DFT results

[HSE06] Zr-Pd-Bi compound ZrPd6Bi in #123: cell volume per atom = 17 Å³ per atom
[PBEsol] In-Sn-Bi compound In3SnBi in #11: cell volume per atom = 27 Å³ per atom
[r²SCAN] Er-Au-Ag compound ErAuAg in #107: cell volume per atom = 21 Å³ per atom
[HSE06] La3Al15Hf5O37 in Cc: cell volume per atom = 11 Å³ per atom
[PBEsol] rutile SnO2 in P42/mnm: cell volume per atom = 12 Å³ per atom; vs expt.: volume 11.91 Å³/atom (diffraction)
[PBEsol] rock-salt InN: cell volume per atom = 13 Å³ per atom; vs expt.: InN (P63mc): volume 15.39 Å³/atom (diffraction)
[r²SCAN] cadmium tin oxide (Cd4SnO5) in #79: cell volume per atom = 14 Å³ per atom
[MACE-MPA-0 (machine-learned potential)] scandium indium aluminum nitride (Sc4In2AlN7) in #107: cell volume per atom = 12 Å³ per atom